Calculated properties

HgO2Rb2 (space group I4/mmm) by PET-OMAD-S (machine-learned potential) → bulk modulus K 27 GPa
C2SiTi (space group R3m) by DFT-PBEsol → average volume per atom 11.6 Å3/atom
cubic triniobium tin by WC → DOS near E_F (about ±0.4 eV) 1.076 states/eV per atom
CTiVW (space group P6_3mc) by PET-OMat-S (machine-learned potential) → lowest q = 0 optical phonon frequency ν_opt (minus sign if imaginary) -42.95 cm^-1
Al2NP (space group P3m1) by DFT-PBEsol → a-axis lattice constant 3.455 Å, lattice parameter c 5.781 Å, D_calc 2.749 g/cm^3, mean nearest-neighbour distance 2.024 Å
face-centered cubic lithium metal, biaxially strained by +2.4% in the (110) plane by DFT-r2SCAN → electron-phonon coupling strength λ 0.349, electronic mean free path at room temperature 12.57 nm [measured: unstrained Li (phase not stated): electron–phonon coupling constant 0.25 (point-contact (transport-like) lambda, free-electron model, point-contact spectroscopy)]
L10 PtZn (space group P4/mmm) by DFT-PBE → Debye temperature from elastic wave velocities 283.5 K
CuGaTi2 (space group P4/mmm) by DFT-PBEsol → D_calc 6.591 g/cm^3, mean nearest-neighbour distance 2.681 Å, a-axis lattice constant 2.796 Å, lattice parameter c 7.380 Å, average Ga-site bond length (12 nearest neighbors) 2.766 Å
alpha-quartz SiO2 (space group P3221) by r2SCANh → calculated direct gap E_g,dir 7.689 eV [measured: SiO2 (P42/mnm): optical gap 8.75 eV (single crystal, 290 K, optical absorption threshold)]
Al2As2InSb (space group I-4m2) by DFT-r2SCAN → average volume per atom 26.8 Å3/atom
perovskite cesium calcium fluoride by DFT-PBEsol → average volume per atom 18.2 Å3/atom
gamma titanium aluminide by DFT-r2SCAN → average volume per atom 16.1 Å3/atom
cubic aluminum arsenide by DFT-PBE → average volume per atom 23.5 Å3/atom [measured: volume 22.67 Å³/atom (diffraction)]
MgRu (space group P-6m2) by DFT-PBEsol (remark: without LO-TO splitting) → ω_max(Γ) 328 cm^-1
ordered AlAs0.5Sb0.5 (space group P-4m2) by rSCAN → ΔE_f -0.42 eV per atom
CRuTiW (space group P6_3mc) by DFT-PBEsol → intrinsic resistivity at 300 K 36.8 μΩ-cm
rock-salt cadmium oxide, under 2 GPa pressure by BLYP → average volume per atom 14.0 Å3/atom [measured: CdO (Fm-3m) at ambient pressure: volume 12.94 Å³/atom (diffraction)]
lead(II) fluoride (space group Fm-3m) by DFT-PBEsol → average volume per atom 17.1 Å3/atom [measured: volume 17.38 Å³/atom (diffraction)]
CSiW2 (space group P-6m2) by DFT-PBEsol → ΔE_f -0.06 eV per atom
hexagonal close-packed zinc by DFT-PBEsol → average volume per atom 14.3 Å3/atom [measured: volume 15.21 Å³/atom (diffraction)]
TiAl3-type InPd3 (space group I4/mmm) by DFT-r2SCAN → ΔE_f -0.50 eV per atom
ordered W0.875Mo0.125 (space group P-4m2) by DFT-PBE → average volume per atom 16.4 Å3/atom
Bi2CaMg2 (space group P-3m1), under 4 GPa pressure by DFT-PBEsol → hole effective mass (harmonic mean over directions) 0.136 m_0, shear modulus (VRH average) 28.50 GPa, VRH Young's modulus 72.81 GPa, stiffness matrix element C11 93.69 GPa, stiffness matrix element C12 40.26 GPa [measured: Bi2CaMg2 (P-3m1) at ambient pressure: hole mass 0.46 m_e (single crystal, density-of-states mass from room-temperature Seebeck and Hall data)]
tetragonal titanium hydride by DFT-PBEsol → DOS near E_F (about ±0.2 eV) 0.377 states/eV per atom, mean Fermi velocity ⟨v_F⟩ 2.466 10⁵ m/s
hexagonal close-packed osmium by DFT-PBEsol → DOS near E_F (about ±0.2 eV) 0.588 states/eV per atom, direction-averaged Drude plasma frequency 8.576 eV, ħω_p,ab 8.083 eV, c-axis unscreened plasma energy 9.487 eV, orientation-averaged ρλ product 5.511 10⁻¹⁶ Ω m², resistivity–mean free path product in the basal plane 6.386 10⁻¹⁶ Ω m²
Al2RhTi (space group P-6m2), in the TiAgAl2 lattice by DFT-r2SCAN → resistivity–mean free path product in the basal plane 9.156 10⁻¹⁶ Ω m², ρλ product along [001] 17.68 10⁻¹⁶ Ω m²
CMoSiW (space group P3m1) by DFT-PBEsol → stiffness matrix element C13 194.7 GPa, stiffness matrix element C33 570.7 GPa, stiffness matrix element C44 225.3 GPa, direction-averaged Drude plasma frequency 3.985 eV, ħω_p,ab 3.534 eV, c-axis unscreened plasma energy 4.762 eV
Li3Sb (space group Fm-3m), -0.75% uniaxial strain along [111] by DFT-PBEsol → average volume per atom 17.0 Å3/atom [measured: unstrained Li3Sb (Fm-3m): volume 17.64 Å³/atom (diffraction)]
AlGeHSr (space group P3m1) by DFT-PBEsol → shear modulus (VRH average) 42.28 GPa, VRH Young's modulus 100.0 GPa, stiffness matrix element C11 144.6 GPa, stiffness matrix element C12 38.26 GPa, stiffness matrix element C13 23.00 GPa, stiffness matrix element C33 60.91 GPa
Al2RhTa (space group P4/mmm) by DFT-r2SCAN → orientation-averaged ρλ product 11.16 10⁻¹⁶ Ω m², resistivity–mean free path product in the basal plane 9.911 10⁻¹⁶ Ω m², ρλ product along [001] 14.93 10⁻¹⁶ Ω m², ν_H 0.311, v_L (polycrystal) 5.587 km s⁻¹, polycrystalline transverse sound velocity 2.927 km s⁻¹
N2ScZr (space group Pmmn), superlattice with 2/2 periodicity by DFT-PBEsol → D_calc 5.954 g/cm^3, mean nearest-neighbour distance 2.244 Å, a-axis lattice constant 3.187 Å, unit cell dimension b 4.510 Å, lattice parameter c 6.373 Å, mean interatomic distance between zirconium and its 6 nearest neighbouring atoms 2.259 Å
CNZr2 (space group P4/mmm) by DFT-PBEsol → ab-plane electron-phonon resistivity at room temperature 13.99 μΩ-cm, c-axis electron-phonon resistivity at room temperature 12.17 μΩ-cm, electron-phonon coupling strength λ 0.450, electronic mean free path at room temperature 9.156 nm